DFT results

In experiments on PbO2 (P42/mnm), the highest zone-centre phonon is 653 cm⁻¹ (Raman). Within SG4, pyrite-type PbO2 (Pa-3) (remark: without LO-TO splitting) is found to have an ω_max(Γ) of 535 1/cm.
Within DFT-PBEsol, Ga2 O5 Zn2 (R3m, rhombohedral) (+3% isotropic strain within the (10-10) plane) (remark: without LO-TO splitting) is found to have an ω_max(Γ) of 681 1/cm.
Within SevenNet-0 (machine-learned potential), F6 In1 Na1 Sn1 (P312, trigonal) (remark: without LO-TO splitting) is found to have an ω_max(Γ) of 511 1/cm.
In experiments on CaSi2 (layered Zintl phase, R-3m), the highest zone-centre phonon is 415 cm⁻¹ (powder, Raman spectroscopy). AlB2-type CaSi2 (P6/mmm) was studied in DFT (LDA) (remark: without LO-TO splitting), where its ω_max(Γ) equals 431 1/cm.
Within DFT-PBEsol, CaTl2I4 (C2/m) (remark: without LO-TO splitting) is found to have an ω_max(Γ) of 179 1/cm.
Within DFT-HSE06, HgCd2S2Se (R3m) (remark: without LO-TO splitting) is found to have an ω_max(Γ) of 284 1/cm.
Within SevenNet-0 (machine-learned potential), Ir2 Nb1 Ru4 Ta1 (I4/mmm, tetragonal) (remark: without LO-TO splitting) is found to have an ω_max(Γ) of 177 1/cm.
Ti2ZrRh (P4/mmm) was studied in vdW-DF3-opt2 (remark: without LO-TO splitting), where its ω_max(Γ) equals 248 1/cm.
Within MACE-MPA-0 (machine-learned potential), Nb2 W1 (P-1, triclinic) (remark: without LO-TO splitting) is found to have an ω_max(Γ) of 233 1/cm.
Within DFT-r2SCAN, Au1 Ga1 Te2 (I-42d, tetragonal) (under uniaxial strain of +3.6% in the [110] direction) (remark: without LO-TO splitting) is found to have an ω_max(Γ) of 195 1/cm.
Within PET-OMat-S (machine-learned potential), Rh2PdZn3 (P4/mmm) (+1% biaxial strain in the (100) plane) (remark: without LO-TO splitting) is found to have an ω_max(Γ) of 211 1/cm.
Ga1 Sn1 Ti4 (P-6m2, hexagonal) (-1.5% isotropic strain within the (11-20) plane) was studied in DFT-PBEsol (remark: without LO-TO splitting), where its ω_max(Γ) equals 332 1/cm.
B4NPAs2 (P-4m2) was studied in GFN1-xTB (tight binding) (remark: without LO-TO splitting), where its ω_max(Γ) equals 832 1/cm.
Within DFT-r2SCAN, As1 Cu1 Ga2 S2 (I-4m2, tetragonal) (remark: without LO-TO splitting) is found to have an ω_max(Γ) of 349 1/cm.
Within DFT-PBEsol, Al2 As3 In2 N1 (P3m1, trigonal) (remark: without LO-TO splitting) is found to have an ω_max(Γ) of 504 1/cm.
ordered Hg0.5Zn0.5Se (I-42d, tetragonal) was studied in Stillinger-Weber (force field) (remark: without LO-TO splitting), where its ω_max(Γ) equals 313 1/cm.
Measurements on TiFeO3 (R-3) find a highest zone-centre phonon of 681.7 cm⁻¹ (ilmenite, 300 K, Raman spectroscopy). ilmenite (TiFeO3) was studied in DFT-PBEsol (remark: without LO-TO splitting), where its ω_max(Γ) equals 615 1/cm.
Nb2RuMo (Pmmm) was studied in vdW-DF2 (remark: without LO-TO splitting), where its ω_max(Γ) equals 245 1/cm.
In6 Sb3 Se1 Te2 (C2/m, monoclinic) was studied in DFT-HSE06 (remark: without LO-TO splitting), where its ω_max(Γ) equals 147 1/cm.
Ca5NbO6 (C2/m) (+2.4% uniaxial strain along [100], other dimensions held) was studied in DFT-r2SCAN (remark: without LO-TO splitting), where its ω_max(Γ) equals 425 1/cm.
At2 Br1 (C2, monoclinic) was studied in rVV10 (remark: without LO-TO splitting), where its ω_max(Γ) equals 148 1/cm.
Within DFT-HSE06, Al3 In1 P1 Sb3 (R3m, rhombohedral) ([11-20] axis strained by -3%, remaining dimensions unchanged) (remark: without LO-TO splitting) is found to have an ω_max(Γ) of 436 1/cm.
Within rVV10, S2 Se2 Ti1 W1 (P3m1, trigonal) (remark: without LO-TO splitting) is found to have an ω_max(Γ) of 379 1/cm.
α-Al4SiC4 (-0.75% isotropic strain within the (0001) plane) was studied in DFT-PBEsol (remark: without LO-TO splitting), where its ω_max(Γ) equals 886 1/cm.
B2 RhAl (Pm-3m) (+1% biaxial strain in the (111) plane) was studied in DFT-HSE06 (remark: without LO-TO splitting), where its ω_max(Γ) equals 292 1/cm.
Within PET-MAD-S 1.6 (machine-learned potential), Zn4SSe3 (Pmmm) (remark: without LO-TO splitting) is found to have an ω_max(Γ) of 219 1/cm.
In2Ga4As3Sb3 (P3m1) was studied in PET-OMat-S (machine-learned potential) (remark: without LO-TO splitting), where its ω_max(Γ) equals 241 1/cm.
Within DFT-HSE06, Hf1 Ir1 Nb1 Ta1 (F-43m, cubic) (remark: without LO-TO splitting) is found to have an ω_max(Γ) of 209 1/cm.
Within PET-OMat-S (machine-learned potential), RuB (P63/mmc) (remark: without LO-TO splitting) is found to have an ω_max(Γ) of 536 1/cm.
Within DFT-PBEsol, Ba2SrO3 (Immm) (-1.5% uniaxial strain along [010]) (remark: without LO-TO splitting) is found to have an ω_max(Γ) of 315 1/cm.
Within MACE-MPA-0 (machine-learned potential), As1 Ga6 N2 P2 Sb1 (P1, triclinic) (remark: without LO-TO splitting) is found to have an ω_max(Γ) of 410 1/cm.
Within EAM (force field), Ag2 Au3 (C2/m, monoclinic) (remark: without LO-TO splitting) is found to have an ω_max(Γ) of 152 1/cm.